CsSmGeSe4 in P212121 (on the r2SCAN+rVV10 structure) was studied in B3LYP (remark: 4f levels left out), where its calculated minimum direct energy gap equals 2.97 eV. Experimentally, CsSmGeSe4 (P212121) has a band gap of 2.2 eV (orthorhombic).

Within r2SCAN0, trigonal Cd2SrSb2 in P-3m1 (r2SCAN+rVV10 optimized structure) is found to have a calculated minimum direct energy gap of 1.46 eV.

Within revPBE, orthorhombic BaNaP3O9 in P2_12_12_1 is found to have a calculated minimum direct energy gap of 5.32 eV.

Within r2SCAN+rVV10, monoclinic cadmium metasilicate in P2_1/c is found to have a calculated minimum direct energy gap of 3.35 eV. Measurements on CdSiO3 (P21/c) find a band gap of 5.1 eV (powder, 10 K, synchrotron UV-VUV luminescence excitation edge).

orthorhombic Ba3GeS5 in Pnma (r2SCAN+rVV10 optimized structure) was studied in r2SCANh, where its calculated minimum direct energy gap equals 3.24 eV. Measurements on it find a band gap of 3.0 eV (orthorhombic, single crystal).

Within DFT-PBE, La3CuGeSe7 in P63 is found to have a calculated minimum direct energy gap of 1.23 eV. In the lab, it shows a band gap of 2.0 eV (hexagonal, approximate value).

Within PBE0, demicheleite-(Cl) (bismuth sulfochloride) in Pnma (remark: it relaxed far from the starting structure) is found to have a calculated minimum direct energy gap of 3.40 eV. Experimentally, BiSCl (Pnma) has a band gap of 1.89 eV (SbSI type).

orthorhombic VAgCs2S4 in Fddd (r2SCAN+rVV10 optimized structure) was studied in mTASK, where its calculated minimum direct energy gap equals 2.13 eV.

sellaite (magnesium fluoride) (r²SCAN-relaxed geometry) was studied in G0W0 from r2SCAN, where its calculated minimum direct energy gap equals 12.49 eV. In the lab, it shows an optical gap of 11.8 eV (single crystal, approximate one-photon absorption edge).

rhombohedral Sn2Na3ClF6 in R-3c was studied in BEEF-vdW, where its calculated minimum direct energy gap equals 3.72 eV.

Within B3LYP, antifluorite Na2Se in Fm-3m (on the r2SCAN+rVV10 structure) is found to have a calculated minimum direct energy gap of 3.46 eV.

monoclinic Na6Si3OS8 in P2_1/c was studied in PBE0, where its calculated minimum direct energy gap equals 5.35 eV.

Within G0W0 from HSE06, orthorhombic Ho2Ba3P4S16 in Pbcn (r²SCAN-relaxed geometry) (remark: 4f levels left out) is found to have a calculated minimum direct energy gap of 4.38 eV.

Within G0W0 from r2SCAN, D-type erbium(III) sulfide (r²SCAN-relaxed geometry) (remark: 4f levels left out) is found to have a calculated minimum direct energy gap of 2.91 eV. When it is measured, the band gap is 2.58 eV (monoclinic, single crystal).

Within r2SCAN0, cubic ZnLi2Ge in F-43m is found to have a calculated minimum direct energy gap of 2.15 eV.

cubic TaTl3S4 in I-43m (r2SCAN+rVV10 optimized structure) was studied in G0W0 from r2SCAN, plus r2SCAN's shift by spin-orbit coupling, where its calculated minimum direct energy gap equals 3.26 eV. As measured, it has a band gap of 2.7 eV (optical absorption edge).

TlBiS2 in R-3m (on the r2SCAN+rVV10 structure) was studied in HISS, where its calculated minimum direct energy gap equals 1.01 eV. Experiment gives it a band gap of 0.4 eV.

orthorhombic Ba5B3O9F in Pnma (r²SCAN-relaxed geometry) was studied in HISS, where its calculated minimum direct energy gap equals 6.48 eV. In experiments on it, the optical gap is 5.3 eV (orthorhombic, Sr5(BO3)3F type, single crystal, 300 K, optical absorption).

tetragonal bismuth oxyselenide in I4/mmm (r²SCAN-relaxed geometry) was studied in an optimally tuned hybrid with spin-orbit coupling, where its calculated minimum direct energy gap equals 1.66 eV.

cubic aluminum phosphide (r²SCAN-relaxed geometry) was studied in r2SCANh, where its calculated minimum direct energy gap equals 4.42 eV. Experiment gives it a smallest direct gap of 3.6 eV (298 K, at zone centre).

PdSe in P42/mbc (on the r2SCAN structure) was studied in G0W0 from r2SCAN, plus r2SCAN's shift by spin-orbit coupling, where its calculated minimum direct energy gap equals 0.79 eV.

spinel cobalt chromite in Fd-3m was studied in PBE0, where its calculated minimum direct energy gap equals 4.69 eV. When it is measured, the band gap is 2.5 eV (single crystal, 10 K, optical conductivity onset from reflectivity).

Within HSE06+D3, NdVO4 in I41/amd (remark: 4f levels left out) is found to have a calculated minimum direct energy gap of 4.63 eV. Measurements on it find a band gap of 3.72 eV (optical absorption).

Within PBE0, orthorhombic Ba3P3O10Cl in Pca2_1 (r²SCAN-relaxed geometry) is found to have a calculated minimum direct energy gap of 7.79 eV.

Within PBE0, CdI2-type VCl2 in P-3m1 is found to have a calculated minimum direct energy gap of 5.15 eV.

Within r2SCANh, Li2TiGeO5 in P4/nmm is found to have a calculated minimum direct energy gap of 5.42 eV.

tetragonal hafnium germanate in I4_1/a was studied in vdW-DF-cx, where its calculated minimum direct energy gap equals 4.36 eV.

Within B3LYP, TeI4 in I41/amd (remark: it relaxed far from the starting structure) is found to have a calculated minimum direct energy gap of 3.36 eV.

Within PBE0, orthorhombic AgVO8I2 in Pccn is found to have a calculated minimum direct energy gap of 3.80 eV.

Within r2SCAN+D3, haydeeite (Cu3MgO6H6Cl2) is found to have a calculated minimum direct energy gap of 1.54 eV.

monoclinic SnGa4Se7 in Pc (r2SCAN+rVV10 optimized structure) was studied in HISS, where its calculated minimum direct energy gap equals 3.09 eV. When it is measured, the band gap is 2.55 eV (monoclinic, single crystal).

tetragonal AuCsBr3 perovskite in I4/mmm was studied in r2SCANh, where its calculated minimum direct energy gap equals 1.25 eV. As measured, AuCsBr3 (I4/mmm) has an optical gap of 1.6 eV (distorted perovskite, optical reflectivity).